According to rSCAN, yttrium lutetium fluoride (YLuF6) in Fm-3m has a volume per atom of 19.9 Å³/atom. According to r2SCAN+rVV10, hafnium nickel arsenide (HfNi2As2) in P-3m1 has a volume per atom of 15.7 Å³/atom. According to PET-MAD-S 1.6 (machine-learned potential), CaPb3Cu4As4F4 in I4mm has a volume per atom of 17.8 Å³/atom. According to r2SCAN meta-GGA, OsSbTe in P21/c has a volume per atom of 22.5 Å³/atom. According to SevenNet-0 (machine-learned potential), lanthanum copper gold germanide (LaCuAuGe2) in I-4m2 has a volume per atom of 19.9 Å³/atom. At the r2SCAN meta-GGA level, Cd3ZnSSe3 in Amm2 shows a volume per atom of 26.2 Å³/atom. According to r2SCAN meta-GGA, intermetallic ZrCoGa in P-62m has a volume per atom of 15.3 Å³/atom. At the GGA-PBEsol level, cobalt(II) oxide in P63mc (remark: not the ground state) shows a volume per atom of 9.2 Å³/atom. In the lab, CoO (Fm-3m) shows a volume of 9.65 Å³/atom (diffraction). At the r2SCAN meta-GGA level, hafnium titanium zirconium nitride (HfTi3Zr8N4) in C2/m shows a volume per atom of 17.2 Å³/atom. According to PET-MAD-S 1.6 (machine-learned potential), Ba3SrCd4Sb4Br4 in Pm has a volume per atom of 34.4 Å³/atom. According to r2SCAN meta-GGA, C40 niobium disilicide has a volume per atom of 14.5 Å³/atom. When NbSi2 (P6222) is measured, the volume is 14.60 Å³/atom (diffraction). At the GGA-PBEsol level, zirconium germanate in I41/amd shows a volume per atom of 11.8 Å³/atom. Measurements on ZrGeO4 (I41/a) find a volume of 10.41 Å³/atom (diffraction).